Simulation summary

Within PBE, rutile SnO2 in P42/mnm, tetragonal is found to have a B0 of 171 GPa. Experiment gives SnO2 (P42/mnm) a bulk modulus of 212.31 GPa (rutile, 298 K, adiabatic, Hill average from single-crystal constants, ultrasonic pulse).
Within PBEsol, FeNi in R-3m, rhombohedral is found to have an average volume per atom of 11 A^3/atom. In experiments on FeNi (P4/mmm), the volume is 11.49 Å³/atom (diffraction).
Within PBE+D3, 3C-SiC is found to have an average volume per atom of 10 A^3/atom. Measurements on SiC (F-43m) find a volume of 10.35 Å³/atom (diffraction).
Within PBE0, MnCl2 in C2/m, monoclinic ([010]–[100] shear strain: +4.5%) is found to have a highest spin moment of any atom of 4.564 μB.
Ge2Si3 in C2/m (-2% biaxial strain in the (001) plane) was studied in r2SCAN, where its electron band mass equals 0.26 m_0.
Nb (at a pressure of 6 GPa) was studied in PBEsol, where its average volume per atom equals 17 A^3/atom. In experiments on Nb (Im-3m) at ambient pressure, the volume is 17.98 Å³/atom (diffraction).
InGaAlAs3 in P3m1 (-0.75% uniaxial strain along [11-20]) was studied in PBE, where its frequency of the lowest Γ-point optical mode (negative values denote imaginary frequencies) equals 43.56 cm⁻¹.
Within PBEsol, Ru2CoPdSi8 in R-3m, rhombohedral is found to have an electronic density of states near the Fermi level (within about 0.4 eV) of 0.401 states/eV per atom.
V2AlO4 in I41/amd, tetragonal was studied in PBEsol, where its total magnetic moment per atom equals 0.0 μ_B/atom.
Within r2SCAN, CsCl-type RuSi (uniaxial [001] strain of -4.5%, laterally clamped) (remark: doubtful) is found to have an electronic density of states near the Fermi level (within about 0.2 eV) of 0.099 states/eV per atom.
ZnCd in Pm-3m (at 1 GPa) was studied in CHGNet 0.3.0 (machine-learned potential), where its average volume per atom equals 19 A^3/atom.
KLiTa2O6 in R3, rhombohedral (biaxially strained by +1.2% in the (0001) plane) was studied in HSE06@PBE, where its calculated electronic band gap equals 4.5 eV.